Computed values

Formula	Space group	System	Method	Remark	Result	experiment
Nb2MoWSe8	Pm	-	r²SCAN+D3(BJ)	-	unit-cell parameter a 5.860 angstrom; length of lattice vector b 3.384 angstrom; lattice parameter c 12.92 angstrom; ρ 7.196 g/cm3; mean NN distance 2.559 angstrom; conventional-cell β 98.66 degrees	-
ilmenite NiTiO3	-	-	LDA+U	not the ground state	maximum spin magnetic moment on a single atom 1.739 Bohr magnetons	ordered moment 2.25 μB (powder, for Ni, neutron diffraction)
Sr2UCoO6	Fm-3m	-	GGA-PBEsol	doubtful	net spin moment 0.30 μ_B/atom	-
ScTiTaO6	P42nm	(100) surface, 7.1 Å film	GAM	-	electron affinity 5.06 eV	-
TaRuNiCu	Pmmm	Pd-for-Cu substitution, site fraction 1/8	GGA-PBEsol	-	electronic density of states near the Fermi level (within about 0.4 eV) 0.314 states/eV per atom	-
Ba5Zn4Ga	P4/mmm	-	HSE12s	-	electronic density of states near the Fermi level (within about 0.2 eV) 0.619 states/eV per atom	-
Hf3Pd5	P4/mmm	Ni substituting for Pd (site 2 of 3), 1 in 20	GGA-PBEsol	-	ΔE_sub 0.62 eV	-
Ti3IrCo2	P-3m1	-	SevenNet-0 (machine-learned potential)	without LO-TO splitting	top zone-centre optical mode 206 cm-1	-